DFT-r2SCAN run on MnPt₂ in I4₁/amd finished: largest atomic moment = 4.06 μB, magnetisation = 0.00 T, size of the spin polarisation at Fermi level = 0.00 %, lead of parallel spins over the best other order = -94 meV per magnetic atom
DFT-r2SCAN run on YRh₁₆Pt₇ in Cm finished: shear modulus = 119 GPa, Young's modulus = 309 GPa
r2SCAN+rVV10 run on Ba₃Pd₂Bi₃ in Cmcm finished: bulk modulus = 46 GPa
r2SCAN+rVV10 run on BiSc₃S₆ in P2₁/m finished: energy of formation = -1.74 eV per atom
DFT-r2SCAN run on Mg₇OsBe₈Si₁₆P₃₂ in P1 finished: density = 2.61 g/cm³, energy above competing phases = 95 meV/atom, cohesive energy = 4.04 eV/atom
DFT-r2SCAN run on inverse trirutile Mn₂TeO₆ in P4₂/mnm finished: energy of formation = -1.65 eV per atom
MS2 run on LaPd2Al10 in Fmmm finished: density = 4.64 g/cm³, states at Fermi level = 0.38 per eV per atom
DFT-r2SCAN run on (011̄2) K₄Zr₅O₁₂ surface in P3̄m1 finished: surface energy = 1.11 J/m²
DFT-r2SCAN run on YAlO3 in Pnma finished: energy of formation = -3.65 eV per atom [observed: formation enthalpy = -1813.4 kJ/mol (perovskite, 298 K)]
DFT-HSE06 run on B₂C₁₈O₄F₁₂ in C2/c finished: calculated least direct gap = 3.78 eV
DFT-r2SCAN run on (111) Hf₂GaSi surface in P2₁/m finished: surface energy = 1.76 J/m²
r2SCAN+rVV10 run on (100) rock-salt ZrP surface finished: surface energy = 1.00 J/m²
r2SCAN+rVV10 run on In2Te in P-3m1, (01-12) surface finished: work function = 3.80 eV
RPBE run on (001) Mn₁₁Sn₈ surface in Pnma finished: adsorption energy of S by RPBE = -1.77 eV
r2SCAN+rVV10 run on CrZrTe4 in P2/m (remark: the magnetic order is undecided) finished: largest atomic moment = 3.03 μB, magnetisation = 0.18 T, size of the spin polarisation at Fermi level = 39 %, lead of parallel spins over the best other order = 3 meV per magnetic atom
r2SCAN, for its lowest face run on Mg14AlSn in P-6m2 finished: surface energy = 0.51 J/m², work function = 3.66 eV
r2SCAN+rVV10 run on β-GaTe finished: net moment = 0.00 μB per atom
DFT-r2SCAN run on ZrTiN₂ in R3̄m, Clᵢ defect (remark: with the framework broken) finished: binding energy of one added Cl atom = -7.50 eV
r2SCAN+U run on FeAlF₅ in Immm finished: volume = 11.8 Å³ per atom [observed: volume = 11.71 Å³/atom (diffraction)]
r2SCAN+rVV10 run on CuCd₂AlSe₄ in I4̄ finished: density = 5.33 g/cm³, energy above competing phases = 2 meV/atom, cohesive energy = 3.40 eV/atom
a search for surface states (r2SCAN) run on Cd₄ZnS₅ in Cmc2₁ finished: calculated part of the gap that surface states fill = 0.00 eV, calculated reach of filled surface states into the gap = 0.00 eV, calculated reach of empty surface states into the gap = 0.00 eV
DD-r2SCANH with spin-orbit coupling run on Lu₂MgSe₄ in Fd3̄m finished: excess of the least direct gap over the band gap by DD-r2SCANH = 0.00 eV
DFT-r2SCAN run on Mg₃In₂S₆ in P3̄m1 finished: density = 3.42 g/cm³, energy above competing phases = 33 meV/atom, cohesive energy = 3.76 eV/atom
r2SCAN+U run on (110) Rb₂NiO₂ surface in I4/mmm finished: adsorption energy of H on an anion = -0.39 eV